DFT results

Within r²SCAN+rVV10, RbOCN (space group Cm) is found to have a volume of 17.9 Å³ per atom.

Within r²SCAN+rVV10, La3SbO3F3 (space group R3m) is found to have a volume of 17.9 Å³ per atom.

Within r²SCAN+rVV10, KNaAu2O4 (space group P2/m) is found to have a volume of 14.6 Å³ per atom.

Within DFT (r2SCAN), Li3InP2 (space group I-42d) is found to have a volume of 18.0 Å³ per atom.

Within DFT (r2SCAN), Co3F8 (space group Cmmm) is found to have a volume of 11.9 Å³ per atom.

K2BeS2 (space group Ibam) was studied in DFT (r2SCAN), where its volume equals 23.5 Å³ per atom.

UIr2Si2 (space group P4/nmm) was studied in DFT-PBE, where its volume equals 16.7 Å³ per atom. Experimentally, it has a volume of 16.25 Å³/atom (diffraction).

Tl2BrCl (space group Fm-3m) was studied in r²SCAN+rVV10, where its volume equals 29.1 Å³ per atom.

LuCo4B4 (space group P4_2/nmc) was studied in DFT-PBE, where its volume equals 9.5 Å³ per atom.

Within r²SCAN+rVV10, PbF4 (space group I4/mmm) is found to have a volume of 14.1 Å³ per atom. In experiments on it, the volume is 14.48 Å³/atom (diffraction).

LaPd2Be3 (space group P6/mmm) was studied in DFT (r2SCAN), where its volume equals 15.3 Å³ per atom.

Cs2TlAlH6 (space group Fm-3m) was studied in PBE0, where its volume equals 17.3 Å³ per atom.

Within hybrid DFT (HSE06), Sr2Hf2Ta2O11 (space group P2_1/c) is found to have a volume of 12.7 Å³ per atom.

Within HSEsol, Cu2Mg2Se2S (space group R-3m) is found to have a volume of 17.4 Å³ per atom.

BaAgGe3 (space group I4mm) was studied in DFT (r2SCAN), where its volume equals 23.1 Å³ per atom.

Rb2CrO3 (space group C2/m) was studied in r²SCAN+U, where its volume equals 19.3 Å³ per atom.

Within r²SCAN+rVV10, CsClO4·H2O (space group P21) is found to have a volume of 14.7 Å³ per atom.

MnFe3Al2 (space group Cmmm) was studied in DFT-PBEsol, where its volume equals 11.1 Å³ per atom.

Within DFT (r2SCAN), Y2Co2SnC (space group Immm) is found to have a volume of 18.1 Å³ per atom.

Within DFT (r2SCAN), GdCo4ZnSi3 (space group I4mm) is found to have a volume of 12.9 Å³ per atom.

Within r²SCAN+rVV10, NaFe4S4 (space group P1) is found to have a volume of 19.6 Å³ per atom.

Cs2FeSbS4 (space group C2) was studied in r²SCAN+rVV10, where its volume equals 34.0 Å³ per atom.

Mg7Au (space group C2/m) was studied in DFT (r2SCAN), where its volume equals 21.0 Å³ per atom.

Ca7As3 (space group P6_3mc) was studied in DFT-PBE, where its volume equals 30.0 Å³ per atom.

Within DFT (r2SCAN), TlIF6 (space group R3) is found to have a volume of 18.0 Å³ per atom.

Within r²SCAN0, LiRaF3 (space group P6_3/mmc) is found to have a volume of 13.4 Å³ per atom.

SrCoGe2O6 (space group P-31m) was studied in r²SCAN+U, where its volume equals 12.7 Å³ per atom.

NaPtCrO4 (space group P2_1/m) was studied in r²SCAN+U, where its volume equals 12.5 Å³ per atom.

AgBiCr2O8 (space group I-4) was studied in DFT-PBE, where its volume equals 13.0 Å³ per atom. In experiments on it, the volume is 12.94 Å³/atom (diffraction).

BaTl (space group Pm-3m) was studied in DFT (r2SCAN), where its volume equals 38.7 Å³ per atom.

GaF3 (space group R-3) was studied in r²SCAN+D4, where its volume equals 12.7 Å³ per atom. In the lab, GaF3 (R-3c) shows a volume of 11.77 Å³/atom (293 K, diffraction).

Hf2Ni (space group Fddd) was studied in DFT-PBE, where its volume equals 18.0 Å³ per atom. In experiments on Hf2Ni (I4/mcm), the volume is 17.95 Å³/atom (diffraction).